How well do first-principles methods describe C16H20N2O8 (P-1)?

Volume. Calculations give 8.41 Å³/atom with r2SCAN+rVV10. Measurements give 8.92 Å³/atom (293 K, diffraction).